Simulation summary

optB88-vdW predicts that ordered Cs0.5K0.5HS (Pm, #6) (-1% biaxial strain in the (100) plane) has an atomic volume of 27 A^3/atom.
DFT-PBEsol gives strontium nickel copper phosphide (Sr2NiCuP2) (P-6m2, #187) an atomic volume of 20 A^3/atom.
When BaNbO3 (Pm-3m) at ambient pressure is measured, the volume is 13.18 Å³/atom (diffraction). WC gives cubic perovskite BaNbO3 (Pm-3m, #221) (at 10 GPa) an atomic volume of 13 A^3/atom.
optPBE-vdW gives Ga3PAsSb (Cm, #8) an atomic volume of 25 A^3/atom.
DFT-HSE06 predicts that cesium rubidium gold iodide (CsRbAuI) (F-43m, #216) has an atomic volume of 44 A^3/atom.
DFT-PBEsol predicts that MnGa2O4 (I-4) has an atomic volume of 13 A^3/atom.
MACE-MPA-0 (machine-learned potential) gives strontium lanthanum oxide (SrLaO4) (Cm, #8) an atomic volume of 17 A^3/atom.
DFT-r2SCAN predicts that the Ca-Be compound CaBe (Pmma, #51) has an atomic volume of 26 A^3/atom.
DFT-PBEsol predicts that MoN2 (molybdenum dinitride) (P63/mmc, #194) (-2.4% uniaxial strain along [11-20]) has an atomic volume of 9 A^3/atom.
DFT-HSE06 predicts that Ti2BP (P63/mmc, #194) has an atomic volume of 13 A^3/atom.
TM gives CdZnTe2 (I-42d) an atomic volume of 31 A^3/atom.
PET-OMAD-S (machine-learned potential) predicts that NbRu2Mo5 (I4/mmm) has an atomic volume of 15 A^3/atom.
DFT-HSE06 predicts that lanthanum platinum boride (LaPt3B) (Pm-3m, #221) has an atomic volume of 17 A^3/atom.
r²SCAN+SOC predicts that PtAu2 (C2/m) (+2.4% uniaxial strain along [100]) has an atomic volume of 17 A^3/atom.
PET-OMat-S+D3(BJ) (machine-learned potential) predicts that ordered BiSI0.5Cl0.5 (Pm, #6) has an atomic volume of 30 A^3/atom.
DFT-r2SCAN gives hafnium tin niobium oxide (Hf2SnNbO8) (Cmm2, #35) an atomic volume of 12 A^3/atom.
DFT-PBEsol predicts that PdPtSb2 (P-3m1) has an atomic volume of 20 A^3/atom.
PET-MAD-S 1.6 (machine-learned potential) gives Ga2N (R-3m) an atomic volume of 13 A^3/atom.
DFT-r2SCAN predicts that ordered Ru2Ge0.5Si0.5 (P4/mmm, #123) has an atomic volume of 15 A^3/atom.
DFT-HSE06 gives LiCuGa2Se2S2 (C2) (+1.2% biaxial strain in the (010) plane) an atomic volume of 21 A^3/atom.
Stillinger-Weber (force field) gives CdHg3S4 (R3m) (at 0.5 GPa) an atomic volume of 25 A^3/atom.
DFT-r2SCAN gives the V-Fe-Ir-Pt compound VFeIrPt (Pmmm, #47) (remark: doubtful) an atomic volume of 14 A^3/atom.
Experimentally, MgTiO3 (R-3) has a volume of 10.26 Å³/atom (diffraction). vdW-DF-cx gives ilmenite magnesium titanate an atomic volume of 10 A^3/atom.
DFT (LDA) gives ordered Cd0.4Zn0.6Se0.4Te0.6 (R3m, #160) an atomic volume of 27 A^3/atom.
Measurements on GeO2 (P42/mnm) find a volume of 9.21 Å³/atom (diffraction). r²SCAN0 predicts that GeO2 (germania) (C2/m, #12) has an atomic volume of 10 A^3/atom.
PET-MAD-S 1.6 (machine-learned potential) gives spinel cadmium gallate (Fd-3m, #227) an atomic volume of 11 A^3/atom.
r²SCAN+D4 gives In6NP4As (P3m1, #156) (at 2 GPa) an atomic volume of 24 A^3/atom.
r²SCAN+rVV10 predicts that the Mo-Rh compound MoRh (P4/mmm, #123) has an atomic volume of 14 A^3/atom.
PET-MAD-S 1.6 (machine-learned potential) predicts that LaLuO3 (P-6m2) has an atomic volume of 20 A^3/atom.
DFT-r2SCAN gives CoN (cobalt mononitride) (F-43m, #216) (at 6 GPa) an atomic volume of 9 A^3/atom.
DFT-PBEsol predicts that TaZnGaGe (I-4m2) has an atomic volume of 15 A^3/atom.
Experiment gives unstrained K2HgSnSe4 (I-42m) a volume of 28.27 Å³/atom (diffraction). PBEsol+D3(BJ) predicts that potassium mercury tin selenide (K2HgSnSe4) (I-42m, #121) (-3% biaxial strain in the (001) plane) has an atomic volume of 25 A^3/atom.